Relaxed structures from a DFT study of Nb on C's site in Si2CN4 (Aea2)

They can include metastable forms and reference structures, such as a clean host or a free molecule. Learned potentials proposed many of the starting structures, and made any amorphous part.

A periodic cell (C11N48NbSi24, charge -2, atomic moments summing to 0.6 μB), relaxed in r2SCAN with forces of up to 0.39 eV/Å left:
84
Lattice="10.9346 0 0 5.4673 -6.963 -7.2743 5.4673 6.963 -7.2743" pbc="T T T"
C 16.367 0.045 -14.285
C 13.466 0.023 -12.255
N 19.359 -1.111 -11.972
C 19.21 0.086 -11.947
N 19.059 1.283 -11.86
N 13.752 -1.143 -11.795
N 13.569 1.23 -11.825
Si 7.653 -4.222 -9.77
Si 13.113 -4.171 -9.703
Si 15.852 -2.853 -9.7
Si 10.372 -2.826 -9.728
Si 16.933 2.765 -9.73
Si 11.374 2.851 -9.705
Si 14.174 4.097 -9.692
N 16.765 1.096 -9.55
Si 8.636 4.34 -9.628
N 10.711 -1.178 -9.485
C 16.447 -0.063 -9.492
C 10.852 0.022 -9.484
N 16.164 -1.226 -9.366
N 10.978 1.222 -9.414
N 17.082 -3.8 -8.97
N 8.874 -3.229 -8.975
N 7.476 3.194 -8.96
N 12.895 3.197 -8.958
N 15.629 3.561 -8.961
N 10.186 3.865 -8.952
N 11.61 -3.757 -8.95
N 14.339 -3.227 -8.949
Si 5.987 -4.159 -7.268
Si 11.446 -4.097 -7.269
Si 8.713 -2.802 -7.315
Si 14.189 -2.811 -7.288
Si 7.651 2.799 -7.288
Si 13.057 2.835 -7.285
Si 15.889 3.976 -7.295
Si 10.323 4.2 -7.275
N 8.397 -1.152 -7.168
N 13.784 -1.179 -7.095
C 8.328 0.047 -7.145
C 13.58 0.007 -7.091
N 8.296 1.25 -7.075
N 5.623 5.451 -7.115
Nb 6.907 6.739 -7.116
N 11.077 -5.726 -7.005
N 13.363 1.192 -7.036
N 5.774 -5.747 -6.912
N 10.723 5.817 -6.949
N 14.323 3.742 -6.554
N 7.485 -3.651 -6.515
N 12.955 -3.738 -6.517
N 10.226 -3.132 -6.532
N 15.686 -3.133 -6.527
N 6.092 2.861 -6.533
N 11.546 3.224 -6.543
N 8.8 3.854 -6.526
Si 7.629 -4.146 -4.87
Si 11.42 2.882 -4.862
Si 14.186 4.187 -4.9
Si 13.133 -4.065 -4.833
Si 4.894 -2.787 -4.85
Si 10.355 -2.785 -4.846
Si 5.974 2.754 -4.826
Si 8.654 4.22 -4.837
N 5.376 -1.188 -4.621
N 10.744 -1.153 -4.597
C 10.903 0.046 -4.628
N 11.05 1.242 -4.618
C 5.487 0.001 -4.495
N 5.636 1.183 -4.312
N 6.092 -3.782 -4.103
N 11.587 -3.765 -4.118
N 8.833 -3.131 -4.108
N 3.352 -3.016 -4.071
N 7.486 3.17 -4.098
N 12.922 3.3 -4.135
N 4.757 3.787 -4.135
N 10.188 3.821 -4.111
N 2.626 1.115 -2.611
C 8.218 -0.032 -2.153
N 7.975 1.151 -2.168
N 8.452 -1.215 -2.09
C 2.344 0.168 -1.773
N 2.713 -1.115 -1.713

A periodic cell (C11N48NbSi24, charge -2, atomic moments summing to 0.6 μB), relaxed in r2SCAN with forces of up to 0.18 eV/Å left:
84
Lattice="10.9346 0 0 5.4673 -6.963 -7.2743 5.4673 6.963 -7.2743" pbc="T T T"
C 16.372 0.02 -14.289
Nb 11.7 -0.513 -13.588
N 13.404 -1.144 -12.291
C 13.11 0.158 -12.148
N 18.889 1.2 -11.751
C 19.072 0.001 -11.739
N 19.208 -1.192 -11.632
N 13.763 1.165 -11.639
N 15.717 -2.979 -11.384
Si 7.721 -4.042 -9.775
Si 13.202 -4.156 -9.683
Si 10.458 -2.867 -9.692
Si 15.915 -2.746 -9.679
Si 11.462 2.775 -9.709
Si 16.945 2.906 -9.666
Si 8.774 4.197 -9.711
Si 14.18 4.119 -9.633
N 10.889 -1.23 -9.492
C 10.919 -0.023 -9.507
N 10.932 1.184 -9.458
C 16.382 0.085 -9.411
N 16.601 1.272 -9.395
N 16.167 -1.1 -9.341
N 17.166 -3.697 -8.96
N 10.284 3.812 -8.961
N 11.688 -3.802 -8.908
N 8.951 -3.166 -8.914
N 14.415 -3.198 -8.926
N 12.982 3.063 -8.937
N 7.54 3.254 -8.946
N 15.72 3.842 -8.875
Si 6.1 -4.288 -7.307
Si 13.026 2.591 -7.271
Si 7.72 2.808 -7.29
Si 10.411 4.15 -7.277
N 5.847 -5.925 -7.228
Si 11.492 -4.135 -7.231
Si 14.287 -2.922 -7.236
Si 8.763 -2.836 -7.236
N 12.99 0.892 -7.167
N 8.191 1.189 -7.158
C 13.502 -0.195 -7.053
C 8.265 -0.012 -7.09
Si 15.76 3.938 -7.138
N 11.034 -5.744 -6.978
N 8.344 -1.211 -6.975
N 10.77 5.785 -7.005
N 13.986 -1.289 -6.888
N 7.589 -3.824 -6.484
N 13.021 -3.84 -6.492
N 15.787 -3.324 -6.52
N 10.307 -3.111 -6.488
N 6.207 3.045 -6.514
N 11.592 3.178 -6.518
N 14.339 3.244 -6.474
N 8.91 3.779 -6.529
N 15.56 5.326 -6.163
Si 14.4 4.279 -5.02
Si 5.007 -2.899 -4.873
Si 8.691 4.292 -4.882
Si 7.766 -4.233 -4.792
Si 13.149 -4.14 -4.8
Si 10.41 -2.716 -4.807
Si 6.076 2.758 -4.808
Si 11.494 2.965 -4.808
N 5.389 -1.26 -4.675
N 10.743 -1.063 -4.585
C 5.61 -0.078 -4.625
C 10.898 0.139 -4.558
N 5.849 1.101 -4.521
N 11.042 1.336 -4.479
N 6.205 -3.835 -4.09
N 11.653 -3.661 -4.059
N 3.475 -3.186 -4.1
N 8.91 -3.119 -4.051
N 7.584 3.199 -4.072
N 13.027 3.312 -4.143
N 4.815 3.642 -4.042
C 2.809 0.074 -2.292
N 2.665 1.266 -2.327
N 2.967 -1.126 -2.211
N 8.091 1.167 -2.162
N 8.223 -1.242 -2.055
C 8.172 -0.036 -2.131

A periodic cell (C11N48NbSi24, charge +2, atomic moments summing to 0.7 μB), relaxed in r2SCAN with forces of up to 0.30 eV/Å left:
84
Lattice="10.9346 0 0 5.4673 -6.963 -7.2743 5.4673 6.963 -7.2743" pbc="T T T"
C 16.399 0 -14.288
Nb 10.942 -0.019 -12.872
N 19.92 -0.933 -12.121
N 12.888 0.912 -12.107
C 13.553 -0.141 -11.96
C 19.256 0.121 -11.974
N 14.034 -1.217 -11.816
N 18.775 1.197 -11.83
Si 13.166 -4.182 -9.706
Si 7.714 -4.097 -9.746
Si 10.45 -2.837 -9.72
Si 15.894 -2.842 -9.731
Si 11.424 2.833 -9.702
Si 16.918 2.824 -9.733
Si 14.166 4.092 -9.745
Si 8.706 4.177 -9.71
N 10.924 -1.204 -9.601
N 16.311 -1.214 -9.534
C 10.944 0.002 -9.514
C 16.411 -0.01 -9.546
N 10.966 1.208 -9.474
N 16.51 1.195 -9.526
N 11.64 -3.817 -8.966
N 17.11 -3.819 -8.974
N 14.376 -3.182 -8.973
N 8.914 -3.123 -8.978
N 12.962 3.128 -8.977
N 7.5 3.174 -8.974
N 10.232 3.828 -8.967
N 15.702 3.799 -8.977
Si 11.459 -4.153 -7.288
Si 5.961 -4.099 -7.305
Si 8.722 -2.829 -7.291
Si 14.184 -2.779 -7.311
Si 7.694 2.765 -7.314
Si 13.148 2.821 -7.295
Si 15.917 4.07 -7.307
Si 10.411 4.152 -7.286
N 13.767 -1.169 -7.06
N 8.125 1.157 -7.072
N 11.072 -5.765 -6.974
N 8.23 -1.25 -6.963
C 8.178 -0.047 -7.047
C 13.695 0.034 -7.046
N 13.623 1.237 -6.974
N 10.791 5.765 -6.967
N 5.324 -5.661 -6.809
N 5.628 5.63 -6.814
N 7.51 -3.869 -6.577
N 10.244 -3.159 -6.556
N 15.719 -3.08 -6.551
N 6.155 3.047 -6.553
N 11.629 3.159 -6.555
N 14.367 3.848 -6.581
N 12.987 -3.778 -6.549
N 8.885 3.769 -6.548
Si 7.584 -4.228 -4.905
Si 13.077 -4.055 -4.87
Si 4.913 -2.795 -4.856
Si 10.335 -2.805 -4.876
Si 6.028 2.763 -4.857
Si 11.537 2.794 -4.878
Si 8.795 4.038 -4.867
Si 14.289 4.206 -4.911
N 10.527 -1.145 -4.593
C 10.941 -0.006 -4.618
N 11.354 1.132 -4.594
N 5.276 -1.202 -4.513
C 5.478 -0.016 -4.546
N 5.682 1.168 -4.502
N 6.102 -3.826 -4.129
N 11.596 -3.701 -4.117
N 8.863 -3.386 -4.126
N 3.409 -3.199 -4.112
N 7.528 3.181 -4.111
N 13.007 3.376 -4.127
N 10.275 3.682 -4.114
N 4.83 3.787 -4.138
N 8.27 -1.248 -2.328
C 2.759 0.041 -2.294
C 8.184 -0.044 -2.285
N 2.688 1.246 -2.331
N 2.836 -1.163 -2.212
N 8.091 1.157 -2.196

A periodic cell (C11N48NbSi24, charge +2, atomic moments summing to 0.7 μB), relaxed in r2SCAN:
84
Lattice="10.9346 0 0 5.4673 -6.963 -7.2743 5.4673 6.963 -7.2743" pbc="T T T"
C 16.306 0.12 -14.242
N 19.339 -1.139 -12
C 19.184 0.054 -11.939
N 13.784 -1.183 -11.755
C 13.652 0.016 -11.757
N 19.036 1.249 -11.836
N 13.522 1.218 -11.687
Si 13.077 -4.101 -9.652
Si 7.74 -4.047 -9.726
Si 15.864 -2.86 -9.697
Si 10.403 -2.685 -9.681
Si 16.956 2.726 -9.691
Si 8.629 4.205 -9.652
Si 11.396 2.96 -9.645
Si 14.235 4.2 -9.634
N 10.705 -1.037 -9.471
N 16.236 -1.256 -9.392
C 16.413 -0.067 -9.423
C 10.865 0.159 -9.407
N 16.584 1.125 -9.39
N 11.015 1.353 -9.284
N 17.146 -3.79 -8.965
N 11.608 -3.651 -8.897
N 14.385 -3.28 -8.915
N 8.901 -3.105 -8.903
N 7.503 3.138 -8.902
N 12.925 3.377 -8.909
N 15.754 3.732 -8.92
N 10.187 4.009 -8.931
N 16.613 -5.899 -7.791
Si 6.01 -4.227 -7.299
Si 14.214 -2.843 -7.255
Si 13.073 2.822 -7.276
Si 11.418 -4.029 -7.222
Si 8.677 -2.811 -7.208
N 13.382 1.165 -7.159
Si 7.715 2.737 -7.227
Si 15.898 3.868 -7.186
Si 10.347 4.264 -7.222
N 13.966 -1.18 -7.055
C 13.672 -0.009 -7.125
N 10.975 -5.644 -6.989
C 8.202 -0.041 -6.985
N 8.279 1.163 -7.012
N 5.516 5.505 -7.025
N 8.13 -1.245 -6.893
N 10.692 5.885 -6.897
N 7.515 -3.909 -6.49
N 12.946 -3.724 -6.488
N 15.697 -3.34 -6.49
N 10.226 -3.027 -6.451
N 6.159 2.897 -6.465
N 11.58 3.25 -6.524
N 14.359 3.674 -6.496
N 8.831 3.837 -6.492
Si 11.461 2.877 -4.858
Si 14.22 4.185 -4.861
Si 7.652 -4.143 -4.77
Si 13.125 -4.109 -4.823
Si 4.913 -2.829 -4.841
Si 10.396 -2.754 -4.76
Si 5.973 2.744 -4.751
Si 8.686 4.163 -4.808
N 5.304 -1.193 -4.716
N 11.179 1.195 -4.649
C 5.433 -0.01 -4.544
C 11.002 0.019 -4.503
N 5.555 1.171 -4.305
N 10.852 -1.166 -4.211
N 6.126 -3.754 -4.054
N 11.595 -3.801 -4.071
N 3.371 -3.078 -4.061
N 7.5 3.146 -4.055
N 12.972 3.26 -4.103
N 4.785 3.827 -4.076
N 10.213 3.763 -4.087
N 8.844 -3.071 -4.045
N 2.763 1.244 -2.319
C 2.641 0.064 -2.231
N 7.83 1.146 -2.096
N 2.358 -1.148 -2.047
C 8.338 0.077 -2.049
N 8.961 -1.011 -1.937
Nb 11.093 -0.647 -1.303

A periodic cell (C11N48NbSi24, charge -2, atomic moments summing to 0.6 μB), relaxed in r2SCAN with forces of up to 0.40 eV/Å left:
84
Lattice="10.9346 0 0 5.4673 -6.963 -7.2743 5.4673 6.963 -7.2743" pbc="T T T"
Nb 12.214 0.018 -14.349
C 16.375 -0.033 -14.338
C 13.443 -0.035 -12.299
C 19.061 -0.089 -11.891
N 18.911 1.108 -11.887
N 13.503 1.187 -11.924
N 19.176 -1.293 -11.822
N 13.816 -1.163 -11.841
Si 13.115 -4.179 -9.718
Si 10.362 -2.875 -9.723
Si 15.818 -2.798 -9.719
Si 11.405 2.801 -9.719
Si 16.933 2.812 -9.708
Si 14.171 4.092 -9.699
Si 8.683 4.267 -9.738
Si 7.606 -4.318 -9.628
N 10.697 -1.227 -9.487
C 10.88 -0.034 -9.501
C 16.371 0.005 -9.473
N 16.736 1.153 -9.454
N 16.019 -1.144 -9.422
N 11.055 1.159 -9.446
N 11.604 -3.804 -8.961
N 17.063 -3.678 -8.968
N 8.872 -3.285 -8.969
N 14.317 -3.218 -8.961
N 12.919 3.164 -8.953
N 7.477 3.257 -8.957
N 10.198 3.776 -8.966
N 15.654 3.667 -8.946
Si 11.438 -4.175 -7.29
Si 5.908 -4.086 -7.289
Si 8.71 -2.84 -7.313
Si 14.135 -2.83 -7.293
Si 7.657 2.802 -7.311
Si 13.098 2.802 -7.279
Si 15.9 4.05 -7.258
Si 10.363 4.111 -7.291
C 8.31 0.014 -7.165
N 8.236 1.216 -7.156
N 8.419 -1.184 -7.129
N 13.579 -1.238 -7.09
C 13.534 -0.034 -7.091
N 11.041 -5.799 -7.04
N 13.468 1.169 -7.039
N 5.653 5.532 -6.985
N 10.777 5.733 -7.024
N 5.435 -5.63 -6.932
N 15.666 -3.013 -6.557
N 12.957 -3.85 -6.537
N 7.449 -3.673 -6.528
N 10.22 -3.212 -6.537
N 6.11 2.911 -6.545
N 11.581 3.145 -6.515
N 14.333 3.735 -6.523
N 8.838 3.803 -6.54
Si 7.613 -4.162 -4.891
Si 13.122 -4.204 -4.859
Si 10.363 -2.862 -4.857
Si 4.896 -2.826 -4.865
Si 8.686 4.186 -4.863
Si 5.987 2.736 -4.846
Si 11.424 2.783 -4.828
Si 14.155 4.05 -4.836
N 5.359 -1.23 -4.557
N 10.734 -1.228 -4.611
C 10.856 -0.03 -4.617
N 10.95 1.173 -4.579
C 5.476 -0.038 -4.498
N 5.628 1.154 -4.375
N 6.109 -3.806 -4.113
N 11.596 -3.821 -4.121
N 3.395 -3.23 -4.119
N 8.844 -3.201 -4.109
N 12.969 3.016 -4.081
N 7.501 3.157 -4.118
N 4.76 3.731 -4.124
N 10.22 3.806 -4.125
N 2.995 -1.032 -2.501
C 8.195 -0.039 -2.184
N 7.984 1.147 -2.187
N 8.393 -1.228 -2.137
C 2.372 -0.254 -1.659
N 2.229 1.085 -1.675

A periodic cell (C23N96NbSi48, charge -2, atomic moments summing to 0.6 μB), relaxed in r2SCAN with forces of up to 0.13 eV/Å left:
168
Lattice="0 -13.9259 0 0 0 -14.5487 10.9346 -6.963 -7.2743" pbc="T T T"
N 10.213 -16.84 -21.065
Si 7.661 -18.097 -19.387
Si 10.362 -16.682 -19.369
Si 8.765 -9.785 -19.416
N 8.387 -8.169 -19.118
C 8.207 -6.978 -19.144
N 7.994 -5.794 -19.081
C 10.926 -13.905 -18.986
N 10.659 -15.078 -18.924
N 7.53 -10.752 -18.655
N 10.268 -10.168 -18.659
N 8.861 -17.119 -18.629
Si 8.706 -16.77 -16.954
Si 7.681 -11.116 -16.981
Si 4.921 -9.812 -16.97
Si 10.423 -9.798 -16.989
Si 5.954 -4.143 -16.968
N 8.329 -15.144 -16.66
C 8.181 -13.948 -16.72
N 8.033 -12.751 -16.715
N 5.264 -8.167 -16.736
N 10.777 -8.169 -16.716
C 5.423 -6.971 -16.745
N 5.582 -5.776 -16.699
N 7.487 -17.742 -16.216
N 10.222 -17.14 -16.202
C 2.441 -14.143 -16.163
N 6.179 -10.731 -16.219
N 3.436 -10.226 -16.214
N 8.912 -10.167 -16.226
N 4.773 -3.129 -16.237
Si 4.925 -16.71 -14.563
Si 8.754 -9.805 -14.551
Si 3.273 -9.734 -14.57
Si 2.241 -4.091 -14.574
Si 7.634 -18.091 -14.542
Si 10.392 -16.792 -14.528
Si 5.997 -11.086 -14.544
Si 0.461 -10.964 -14.517
N 3.026 -8.07 -14.432
C 2.909 -6.872 -14.442
N 2.832 -5.67 -14.408
N 10.771 -15.162 -14.269
N 5.375 -15.103 -14.282
C 10.933 -13.968 -14.325
C 5.495 -13.906 -14.313
Nb 1.314 -13.85 -14.334
N 5.633 -12.708 -14.274
N 8.401 -8.172 -14.297
C 8.195 -6.984 -14.311
N 7.987 -5.797 -14.267
N 0.202 -1.363 -14.264
N 0.016 -12.504 -14.134
N 6.126 -17.708 -13.799
N 8.871 -17.14 -13.795
N 7.52 -10.745 -13.794
N 2.003 -10.536 -13.777
N 10.263 -10.184 -13.8
N 4.782 -10.12 -13.791
N 0.688 -3.984 -13.819
N 3.407 -3.076 -13.799
C 2.551 -13.926 -12.275
Si 2.161 -11.069 -12.159
Si 8.721 -16.761 -12.124
Si 7.663 -11.106 -12.116
Si 4.915 -9.778 -12.111
Si 10.423 -9.826 -12.121
Si 0.573 -4.17 -12.126
Si 5.972 -4.126 -12.12
Si 3.258 -2.705 -12.117
N 2.53 -12.692 -11.952
N 8.324 -15.129 -11.914
C 8.173 -13.935 -11.905
N 10.794 -8.199 -11.875
C 5.442 -6.95 -11.875
C 10.9 -6.999 -11.872
N 5.594 -5.755 -11.853
N 2.968 -15.018 -11.769
N 8.02 -12.739 -11.845
N 5.29 -8.147 -11.837
N 0.257 -5.768 -11.677
N 7.5 -17.718 -11.374
N 10.239 -17.094 -11.371
N 0.668 -10.679 -11.362
N 6.15 -10.735 -11.364
N 8.899 -10.16 -11.377
N 3.409 -10.142 -11.355
N 2.07 -3.74 -11.38
N 4.78 -3.139 -11.373
Si 7.667 -18.084 -9.696
Si 4.94 -16.733 -9.695
Si 10.37 -16.691 -9.695
Si 0.519 -11.107 -9.711
Si 5.989 -11.099 -9.686
Si 3.246 -9.792 -9.684
Si 8.758 -9.8 -9.693
Si 2.224 -4.134 -9.719
N 10.542 -15.021 -9.496
N 0.162 -12.743 -9.47
C 2.744 -6.962 -9.466
C 8.23 -6.975 -9.469
N 2.613 -5.764 -9.46
N 8.014 -5.79 -9.459
C 0.008 -0.012 -9.492
N 5.338 -15.121 -9.38
C 5.478 -13.925 -9.441
N 5.637 -12.73 -9.427
N 2.88 -8.16 -9.409
N 8.424 -8.164 -9.445
N 6.147 -17.728 -8.953
N 10.239 -10.223 -8.951
N 0.707 -3.797 -8.954
N 8.863 -17.103 -8.944
N 2.021 -10.747 -8.925
N 7.501 -10.726 -8.948
N 4.76 -10.15 -8.923
N 3.43 -3.18 -8.944
Si 8.681 -16.699 -7.273
Si 2.178 -11.142 -7.255
Si 7.69 -11.085 -7.274
Si 10.483 -9.813 -7.27
Si 0.548 -4.18 -7.285
Si 6.009 -4.168 -7.278
Si 3.269 -2.855 -7.267
Si 4.909 -9.808 -7.239
N 8.085 -15.12 -7.097
C 8.09 -13.915 -7.083
N 0.157 -5.81 -7.051
N 2.882 -15.16 -6.99
C 2.712 -13.968 -7.035
N 2.537 -12.776 -7.026
N 8.077 -12.709 -7.014
N 5.231 -8.173 -6.96
C 5.444 -6.987 -7.024
N 5.648 -5.801 -7.03
N 7.517 -17.736 -6.515
N 0.673 -10.788 -6.485
N 6.164 -10.747 -6.519
N 3.402 -10.2 -6.484
N 8.916 -10.134 -6.537
N 2.059 -3.841 -6.527
N 4.782 -3.219 -6.532
Si 4.939 -16.764 -4.86
Si 0.516 -11.154 -4.798
Si 6.011 -11.127 -4.844
Si 3.228 -9.873 -4.791
Si 2.236 -4.187 -4.841
N 5.398 -15.148 -4.682
C 5.502 -13.95 -4.648
N 0.042 -12.759 -4.557
N 5.64 -12.752 -4.584
C 2.706 -7.04 -4.6
N 2.613 -5.836 -4.63
N 2.791 -8.246 -4.521
N 6.142 -17.735 -4.097
N 4.781 -10.17 -4.096
N 0.706 -3.836 -4.112
N 3.432 -3.193 -4.112
N 2.05 -10.9 -4.042
N 3.041 -14.888 -2.502
Si 3.258 -2.63 -2.459
Si 0.588 -4.125 -2.413
Si 2.149 -11.243 -2.307
C 0.003 -6.92 -2.199
N 0.393 -5.782 -2.128
N 0.685 -10.575 -1.653
N 2.058 -3.645 -1.676
N 2.205 -12.811 -1.618

A periodic cell (C11N48NbSi24, charge -4, atomic moments summing to 0.6 μB), relaxed in r2SCAN with forces of up to 0.18 eV/Å left:
84
Lattice="10.9346 0 0 5.4673 -6.963 -7.2743 5.4673 6.963 -7.2743" pbc="T T T"
C 16.379 -0.054 -14.349
Nb 12.13 -0.029 -14.33
C 13.384 -0.002 -12.489
N 19.199 -1.288 -11.858
C 19.082 -0.084 -11.902
N 18.925 1.113 -11.867
N 13.595 1.187 -11.885
N 13.789 -1.111 -11.843
Si 13.118 -4.181 -9.727
Si 10.365 -2.88 -9.727
Si 15.808 -2.79 -9.723
Si 11.408 2.795 -9.74
Si 16.934 2.798 -9.705
Si 14.168 4.075 -9.702
Si 8.68 4.291 -9.72
Si 7.606 -4.31 -9.622
N 10.727 -1.237 -9.512
C 10.907 -0.044 -9.527
C 16.367 0.003 -9.47
N 11.065 1.15 -9.459
N 15.987 -1.134 -9.404
N 16.78 1.136 -9.45
N 11.606 -3.815 -8.958
N 17.072 -3.628 -8.968
N 8.873 -3.239 -8.974
N 14.318 -3.235 -8.954
N 7.472 3.253 -8.956
N 10.194 3.746 -8.968
N 12.906 3.166 -8.948
N 15.639 3.622 -8.945
Si 11.441 -4.196 -7.286
Si 5.92 -4.041 -7.281
Si 8.721 -2.836 -7.31
Si 14.132 -2.84 -7.292
Si 7.66 2.81 -7.306
Si 13.065 2.777 -7.282
Si 10.346 4.101 -7.296
C 8.372 0.03 -7.174
N 8.267 1.23 -7.174
Si 15.877 4.003 -7.248
N 11.063 -5.821 -7.052
N 13.482 -1.273 -7.128
N 8.527 -1.161 -7.132
C 13.464 -0.068 -7.125
N 13.415 1.134 -7.066
N 10.835 5.707 -7.048
N 5.427 -5.544 -6.901
N 5.51 5.481 -6.915
N 15.663 -2.934 -6.556
N 12.964 -3.872 -6.53
N 7.447 -3.605 -6.516
N 10.231 -3.228 -6.533
N 6.107 2.855 -6.546
N 11.556 3.123 -6.516
N 14.311 3.66 -6.513
N 8.834 3.805 -6.542
Si 7.643 -4.23 -4.897
Si 10.358 -2.871 -4.851
Si 4.905 -2.82 -4.858
Si 8.651 4.288 -4.864
Si 13.131 -4.199 -4.847
Si 5.999 2.735 -4.842
Si 11.4 2.798 -4.82
Si 14.151 4.036 -4.843
N 10.758 -1.234 -4.622
C 10.867 -0.032 -4.618
N 10.95 1.171 -4.582
N 5.371 -1.228 -4.51
C 5.483 -0.036 -4.46
N 5.634 1.157 -4.344
N 6.115 -3.801 -4.121
N 11.598 -3.827 -4.116
N 3.393 -3.212 -4.114
N 8.841 -3.168 -4.11
N 12.945 3.051 -4.083
N 7.505 3.153 -4.119
N 4.753 3.713 -4.125
N 10.2 3.815 -4.122
N 2.999 -1.031 -2.431
C 8.202 -0.049 -2.178
N 7.985 1.138 -2.194
N 8.399 -1.237 -2.123
N 2.304 1.132 -1.76
C 2.418 -0.208 -1.556

A periodic cell (C11N48NbSi24, charge +2, net moment 1 μB), relaxed in HSE06 with forces of up to 0.13 eV/Å left:
84
Lattice="10.9346 0 0 5.4673 -6.963 -7.2743 5.4673 6.963 -7.2743" pbc="T T T"
C 16.241 0.119 -14.307
N 13.512 -1.071 -12.232
N 19.405 -1.103 -12.013
C 19.189 0.076 -11.965
C 13.586 0.115 -11.854
N 18.986 1.257 -11.88
N 13.605 1.274 -11.635
Si 7.65 -4.11 -9.777
Si 13.125 -4.141 -9.675
Si 10.378 -2.813 -9.711
Si 15.871 -2.846 -9.67
Si 16.897 2.748 -9.739
Si 11.389 2.836 -9.658
Si 8.64 4.153 -9.673
N 16.598 1.099 -9.576
Si 14.171 4.17 -9.631
N 10.68 -1.161 -9.496
C 16.48 -0.086 -9.474
C 10.824 0.031 -9.457
N 10.966 1.223 -9.38
N 16.372 -1.276 -9.335
N 17.072 -3.925 -8.959
N 11.612 -3.745 -8.937
N 8.874 -3.247 -8.937
N 14.349 -3.165 -8.944
N 7.461 3.126 -8.94
N 12.909 3.203 -8.936
N 15.653 3.623 -8.936
N 10.177 3.883 -8.95
Si 6.081 -4.288 -7.262
Si 11.473 -4.059 -7.257
Si 8.726 -2.829 -7.269
Si 14.242 -2.811 -7.266
Si 7.643 2.694 -7.273
Si 13.033 2.809 -7.267
Si 15.851 3.862 -7.264
Si 10.284 4.272 -7.282
N 6.45 -6.034 -7.094
N 8.297 -1.214 -7.062
C 8.29 -0.021 -7.05
N 11.184 -5.731 -6.984
N 14.048 -1.139 -7.002
C 13.662 0.003 -7.02
N 13.278 1.147 -6.998
N 8.303 1.183 -6.992
N 5.747 5.373 -7.02
N 10.259 5.973 -7.033
Nb 7.282 6.216 -7.047
N 8.7 3.914 -6.564
N 7.539 -3.798 -6.458
N 12.966 -3.684 -6.509
N 15.709 -3.414 -6.511
N 10.233 -3.136 -6.5
N 6.093 2.843 -6.51
N 11.534 3.35 -6.535
N 14.317 3.718 -6.529
Si 4.925 -2.867 -4.864
Si 11.381 2.946 -4.869
Si 14.187 4.199 -4.882
Si 13.113 -4.084 -4.847
Si 7.674 -4.036 -4.758
Si 10.395 -2.711 -4.829
N 5.37 -1.243 -4.767
Si 5.949 2.702 -4.788
Si 8.62 4.192 -4.841
N 10.796 -1.078 -4.624
C 5.508 -0.069 -4.58
C 10.9 0.119 -4.646
N 11.015 1.316 -4.615
N 5.651 1.103 -4.342
N 6.124 -3.806 -4.063
N 11.596 -3.723 -4.099
N 3.381 -3.083 -4.079
N 8.87 -3.044 -4.06
N 7.457 3.212 -4.078
N 12.892 3.335 -4.121
N 4.735 3.741 -4.108
N 10.153 3.915 -4.11
N 2.653 1.159 -2.562
C 2.651 0.014 -2.291
N 8.045 1.197 -2.162
C 8.244 0.016 -2.099
N 8.451 -1.163 -1.979
N 2.603 -1.165 -1.859

A periodic cell (C11N48NbSi24, charge +1), relaxed in HSE06 with forces of up to 0.20 eV/Å left:
84
Lattice="10.9346 0 0 5.4673 -6.963 -7.2743 5.4673 6.963 -7.2743" pbc="T T T"
C 16.374 0.021 -14.309
N 19.698 -0.978 -12.452
C 19.249 0.114 -12.049
N 13.824 -1.146 -11.874
C 13.701 0.046 -11.832
N 18.875 1.2 -11.786
N 13.593 1.242 -11.725
Si 7.684 -4.092 -9.718
Si 13.103 -4.114 -9.697
Si 15.865 -2.861 -9.68
Si 10.396 -2.775 -9.686
Si 16.978 2.733 -9.723
Si 11.448 2.871 -9.69
Si 8.701 4.186 -9.674
N 16.787 1.071 -9.559
Si 14.262 4.148 -9.637
N 10.699 -1.126 -9.477
C 16.449 -0.074 -9.489
C 10.93 0.053 -9.455
N 16.128 -1.223 -9.381
N 11.151 1.23 -9.395
N 17.104 -3.801 -8.943
N 11.619 -3.734 -8.922
N 14.367 -3.281 -8.916
N 8.895 -3.164 -8.926
N 7.517 3.166 -8.932
N 12.943 3.315 -8.934
N 15.697 3.541 -8.94
N 10.223 3.823 -8.938
Si 5.921 -4.205 -7.264
Si 14.193 -2.817 -7.262
Si 7.745 2.721 -7.272
Si 13.126 2.817 -7.295
Si 15.995 3.863 -7.282
Si 10.388 4.167 -7.263
Si 11.434 -4.116 -7.247
Si 8.673 -2.862 -7.245
N 13.492 1.181 -7.151
N 16.103 -5.734 -7.1
N 13.715 -1.206 -7.077
C 8.267 -0.061 -7.053
C 13.609 -0.013 -7.132
N 8.319 1.137 -7.117
N 5.663 5.45 -7.115
Nb 15.266 6.61 -7.097
N 11.087 -5.756 -7.034
N 10.768 5.794 -6.986
N 8.226 -1.256 -6.942
N 7.479 -3.889 -6.512
N 12.972 -3.797 -6.508
N 10.21 -3.163 -6.491
N 15.718 -3.097 -6.518
N 6.194 2.85 -6.498
N 11.635 3.218 -6.524
N 14.416 3.702 -6.549
N 8.88 3.782 -6.511
Si 14.278 4.192 -4.915
Si 7.663 -4.129 -4.81
Si 13.099 -4.063 -4.828
Si 4.926 -2.792 -4.84
Si 10.377 -2.734 -4.83
Si 6.012 2.754 -4.793
Si 11.494 2.9 -4.845
Si 8.724 4.183 -4.847
N 10.77 -1.103 -4.605
C 11.021 0.072 -4.607
N 11.282 1.243 -4.553
N 5.293 -1.175 -4.518
C 5.457 0.006 -4.453
N 5.625 1.188 -4.308
N 6.133 -3.774 -4.094
N 11.594 -3.732 -4.092
N 3.409 -3.164 -4.082
N 8.842 -3.04 -4.067
N 7.517 3.203 -4.083
N 12.98 3.425 -4.091
N 4.806 3.817 -4.104
N 10.231 3.793 -4.091
N 2.629 1.235 -2.361
C 2.731 0.042 -2.276
N 7.907 1.116 -2.285
N 2.845 -1.15 -2.173
C 8.314 0.025 -2.1
N 8.804 -1.076 -1.753
